Computed values

Calculations on HfTaTi₂O₈ in Pmmm with r²SCAN yield a magnetic moment per atom of 0.08 Bohr magnetons per atom. Calculations on CoRh in Cmcm with GGA-PBE (remark: not the ground state) yield a magnetic moment per atom of 1.12 Bohr magnetons per atom. With AM05, we obtain for MnZnO₃ in R32 a magnetic moment per atom of 0.00 Bohr magnetons per atom. With revPBE, we obtain for CaCu5-type NdPt₅ (+1% [0001] uniaxial strain) a magnetic moment per atom of 0.52 Bohr magnetons per atom. Calculations on cubic perovskite LaCoO₃ (under 10 GPa) with HSEsol (remark: doubtful) yield a magnetic moment per atom of 0.00 Bohr magnetons per atom. When LaCoO3 (phase not stated) is measured, the saturation moment per atom is 0.12 μB (10 K, tensile-strained epitaxial film on LSAT(110), magnetization curve). Calculations on CsNi₂As₆O₁₈ in Cm with r²SCAN yield a magnetic moment per atom of 0.18 Bohr magnetons per atom. With GGA-PBEsol, we obtain for a sheet of Fe2AsCl (+1.6% uniaxial strain along a shortest lattice vector, other dimensions held) a magnetic moment per atom of 1.19 Bohr magnetons per atom. With LDA (VWN), we obtain for VFeSb in F-43m (on the lattice of NbFeSb) a magnetic moment per atom of 0.00 Bohr magnetons per atom. With GGA-PBEsol, we obtain for FePdNi₂ in Pmm2 (applied [010]–[100] shear of +1.5%) a magnetic moment per atom of 1.15 Bohr magnetons per atom. Calculations on TlMnLaMoO₆ in F4̄3m (with the lattice vectors of TlMgLaMoO₆) with LDA yield a magnetic moment per atom of 0.38 Bohr magnetons per atom. Calculations on Sr2HfRuO6 in P4/mmm with HSEsol (remark: doubtful) yield a magnetic moment per atom of 0.21 Bohr magnetons per atom. Calculations on CoMo₃ in Immm (with the lattice vectors of WMo₃) with GGA-PBEsol yield a magnetic moment per atom of 0.42 Bohr magnetons per atom. With revPBE, we obtain for Mn₂CoCuSb₂ in P4̄m2 (biaxially strained by +3% in the (100) plane) a magnetic moment per atom of 1.34 Bohr magnetons per atom. With GGA-PBE, we obtain for Mn₃IrC in P4̄m2 a magnetic moment per atom of 0.00 Bohr magnetons per atom. With GGA-PBE, we obtain for Fe₃Co₃Ni₄ in P4mm (-2% [001] uniaxial strain) a magnetic moment per atom of 1.55 Bohr magnetons per atom. When unstrained Fe3Co3Ni4 (alloy, Fm-3m) is measured, the saturation moment per atom is 1.459 μB (saturation magnetisation from 60-300 K extrapolated to 0 K). With PBE+U, we obtain for Li₆CoB₄O₁₀ in P1̄ a magnetic moment per atom of 0.14 Bohr magnetons per atom.